DFT results

At the DFT (PBEsol) level, HfTiN [Cmmm, No. 65] (-3% equibiaxial strain in (100)) shows a volume of 13.0 Å³ per atom. At the mBJ level, orthorhombic MgSiN2 [Pna21] (on the lattice of MnSiN2) shows a hole mass (harmonic mean over directions) of 1.797 m_e. At the PBE+D3 level, InGaO₃ [R3c, No. 161] ([0001] axis strained uniaxially by +3%) (remark: doubtful) shows a hole mass (harmonic mean over directions) of 1.458 m_e. At the DFT (PBE) level, ScVSiGe [Pmc21] shows a density of states within about 0.2 eV of the Fermi level of 0.401 states/eV per atom. When BaTiO3 (tetragonal, P4mm) at ambient pressure is measured, the band gap is 3.2 eV. At the GW (G0W0@PBE) level, tetragonal perovskite BaTiO₃ (at 4 GPa) shows a calculated band gap of 3.26 eV. Measurements on LiNbO3 (R3c) find a band gap of 4.0 eV (approximate). At the HSE06@PBE level, LiNbO₃ [C2/m, No. 12] shows a calculated band gap of 5.55 eV. At the DFT-LDA level, LiBiSCl₂ [Cmcm, No. 63] (remark: doubtful: it includes the strain energy of another functional's geometry) shows a formation energy of -1.25 eV per atom. Measurements on Si (Fd-3m) at ambient pressure find a volume of 20.02 Å³/atom (300 K, diffraction). At the GFN1-xTB (tight binding) level, diamond-structure Si (at 8 GPa) shows a volume of 20.4 Å³ per atom. According to DFT (PBEsol), ordered Ge₀.₉Si₀.₁ [Imm2, No. 44] has a formation energy of 0.01 eV per atom. At the DFT (PBEsol) level, orthorhombic BaPbO₃ (+2.4% equibiaxial strain in (001)) shows an energy relative to the unstrained cell of 9.668 meV/atom and a mean in-plane stress, positive in tension of 3.908 GPa. At the LDA (VWN) level, ZrNbN2 [P3m1] shows a density of states within about 0.4 eV of the Fermi level of 0.411 states/eV per atom. According to DFT (PBE), IrCo₂ [P3m1, No. 156] (at 1.5 GPa) has a volume of 12.3 Å³ per atom. At the DFT (PBEsol) level, a 2D form of ZrSSe (with the lattice vectors of TiSSe) shows a mean distance to the nearest neighbour of 2.545 Å, a height between the outermost atoms of 3.301 Å and a mean distance from the Zr site to its 6 nearest neighbours of 2.572 Å. According to GFN1-xTB (tight binding), Ga4AlAs5 [Cm] has a volume of 23.6 Å³ per atom. At the DFT (PBE) level, CoCu [P3m1, No. 156] shows a magnetic moment of 0.79 μB per atom. According to PET-OMat-S (machine-learned potential), Ti2NbN3 [I4/mmm] (+1.5% biaxial strain in the (001) plane) has a volume of 10.4 Å³ per atom.